First-principles data

Compound & Space group & System & Theory & Result & measured \\
\hline
rhombohedral As$_{2}$Au$_{4}$Ba & R$\bar{3}$m & - & MACE-MPA-0 (machine-learned potential) & bulk modulus 54 GPa & - \\
orthorhombic Fe$_{2}$MnNi$_{6}$Pt$_{3}$ & Pmm2 & +4.5% shear strain between [001] and [100] & PBEsol & mean distance to the nearest neighbour 2.504 Å; shortest distance from Mn to its first shell of neighbours 2.527 Å; longest distance from Mn to its first shell of neighbours 2.681 Å & - \\
tetragonal NbP & I4$_{1}$md & - & r2SCAN & elastic constant C44 96.90 GPa; Poisson's ratio (Hill average) 0.266; longitudinal speed of sound in a polycrystal 7.276 km/s; transverse speed of sound in a polycrystal 4.106 km/s; elastic Debye temperature 538.4 K & C44 109 GPa (tetragonal non-centrosymmetric, single crystal, 77 K, ultrasound pulse-echo) \\
BaNdV2O5 & P4/mmm & - & PBEsol & largest spin moment on one atom 2.960 μB & - \\
monoclinic AlAs$_{3}$B$_{5}$N$_{3}$ & C2 & - & PET-OMat-S+D3(BJ) (machine-learned potential) & shear modulus (Hill average) 32.87 GPa; Young's modulus (Hill average) 80.87 GPa; Poisson's ratio (Hill average) 0.230 & - \\
FeCoTi4O8 & F-43m & - & PBE & density of states within about 0.4 eV of the Fermi level 0.697 states/eV per atom; spin polarisation near the Fermi level -58.63 %; largest spin moment on one atom 3.313 μB & - \\
cubic C$_{2}$GaY$_{6}$Zn & Fm$\bar{3}$m & - & PBEsol & volume 22.3 Å³ per atom & - \\
rock salt CsI & - & - & GW (G0W0@PBE) & theoretical band gap 5.95 eV & CsI (Pm-3m): band gap 6.2 eV \\